When InGaNAs (space group P3m1) is calculated with DFT (PBE), the lattice constant a is 3.713 Å, the lattice constant c is 6.616 Å, the density is 5.749 g/cm³, the mean distance to the nearest neighbour is 2.278 Å and the shortest distance between two atoms is 2.186 Å. We ran DFT (PBEsol) on TiNiSi₂ (space group Pmmn) and found that its bulk modulus is 150 GPa. We ran MACE-MPA-0 (machine-learned potential) on the BaCaZr₂O₆ (100) surface (space group Imm2) (thickness t = 11.8 Å) (remark: doubtful: the cells may differ in a second way, such as a distortion that only some of them made, so their differences needn't come from the stated change) and found that its surface energy is 0.9 J/m². We ran DFT (PBEsol) on the rock-salt RbH (110) surface (space group Fm3̄m) (thickness t = 4.2 Å) and found that its calculated smallest direct gap is 2.762 eV. As measured, bulk RbH (Fm-3m) has an optical gap of 4.91 eV (at an unstated temperature, by optical transmission). When the ordered Sc₀.₆Al₀.₄N (010) surface (space group Immm) (thickness t = 6.6 Å) is calculated with DFT (PBE), the surface energy is 1.0 J/m². When As_S (next to 3 Zr) in ZrMoS₄ (space group P6̄m2) (1 of 16 replaced) is calculated with r2SCAN+rVV10, the density of states within about 0.4 eV of the Fermi level is 0.224 states/eV per atom. When the BeGeAs₂ (112̄0) surface (space group R3m) (thickness t = 9.7 Å) is calculated with DFT (PBE), the mean distance to the nearest neighbour is 2.295 Å, the distance between the film's outermost nuclei is 8.177 Å and the shortest distance between two atoms is 2.178 Å. When Zr4GaAl3 (space group Pmmm) is calculated with AM05 (remark: doubtful: it includes the strain energy of another functional's geometry), the energy of formation is -0.5 eV per atom.